According to DFT (PBEsol), hexagonal RbC (P-62m) (in the CsC lattice) has a total (electronic + ionic) dielectric constant of 18.9.

At the DFT (r2SCAN) level, CsRbLa2O4 (P-6m2) (+3% biaxial strain in the (0001) plane) shows a total (electronic + ionic) dielectric constant of 24.8.

According to DFT (r2SCAN), orthorhombic Sr2ZnO3 (Pnma) (-1% biaxial strain parallel to (100)) has a total (electronic + ionic) dielectric constant of 12.8.

According to DFT (PBEsol), Sr2CaTe3 (P-3m1) has a total (electronic + ionic) dielectric constant of 11.9.

At the DFT (PBEsol) level, cubic Sr6GeO8 (Fm-3m) shows a total (electronic + ionic) dielectric constant of 15.6.

According to DFT (PBEsol), triclinic InAl2Ga3N6 (P1) has a total (electronic + ionic) dielectric constant of 10.3.

At the DFT (r2SCAN) level, orthorhombic HfF4 (Fdd2) shows a total (electronic + ionic) dielectric constant of 8.5.

According to DFT (r2SCAN), monoclinic Rb6Cl2IBr3 (C2) has a total (electronic + ionic) dielectric constant of 5.2.

At the DFT (r2SCAN) level, cubic ordered Al0.25In0.75N (P-43m) (remark: doubtful) shows a total (electronic + ionic) dielectric constant of 11.7.

At the DFT (PBEsol) level, Ga2O3 (Pnma) shows a total (electronic + ionic) dielectric constant of 8.6. In the lab, Ga2O3 (β, monoclinic, C2/m) shows a static permittivity of 10.

At the DFT (PBEsol) level, tetragonal NbSbO5 (P4/n) shows a total (electronic + ionic) dielectric constant of 20.7.

According to DFT (r2SCAN), tetragonal KTlH2Br4 (I422) has a total (electronic + ionic) dielectric constant of 15.0.

At the r²SCAN+D3(BJ) level, orthorhombic Mg2SnO4 (Cmc21) (P = 5 GPa) shows a total (electronic + ionic) dielectric constant of 13.9. Experimentally, Mg2SnO4 (alloy, Fd-3m) at ambient pressure has a static permittivity of 7.6 (microwave cavity).

According to DFT (PBEsol), alpha-PbBiVO5 (uniaxial strain ∥ [001]: -1.5%, transverse dimensions constant) has a total (electronic + ionic) dielectric constant of 24.1.

At the DFT (PBEsol) level, Cs2Li4Br5Cl (I-42m) (+1.2% shear strain between [100] and [001]) shows a total (electronic + ionic) dielectric constant of 6.0.

At the DFT (r2SCAN) level, trigonal CaZn7O8 (P3m1) (+2.25% biaxial strain parallel to (10-10)) shows a total (electronic + ionic) dielectric constant of 9.3.

At the DFT (r2SCAN) level, Sr2ScBiO6 (I4/m) shows a total (electronic + ionic) dielectric constant of 24.3.

According to r²SCAN+D4, cubic ordered Mg0.25Zn0.75S (P-43m) has a total (electronic + ionic) dielectric constant of 7.9.

According to DFT (r2SCAN), CsHS (R3m) has a total (electronic + ionic) dielectric constant of 6.2.

According to DFT (PBEsol), trigonal Li2SrTe2 (P-3m1) has a total (electronic + ionic) dielectric constant of 9.7.

According to DFT (PBEsol), orthorhombic Be4SO3 (Amm2) (-1% biaxial strain parallel to (001)) has a total (electronic + ionic) dielectric constant of 9.0.

According to DFT (PBEsol), monoclinic CaTl2Br4 (C2/m) (remark: doubtful: the cells may differ in a second way, such as a distortion that only some of them made, so their differences needn't come from the stated change) has a total (electronic + ionic) dielectric constant of 12.8.

According to DFT (PBEsol), rhombohedral TeSeO6 (R-3) (remark: doubtful) has a total (electronic + ionic) dielectric constant of 19.0.

According to DFT (r2SCAN), Sr2ZnTe2F2 (P-4m2) (+2.4% biaxial strain in the (100) plane) has a total (electronic + ionic) dielectric constant of 12.9.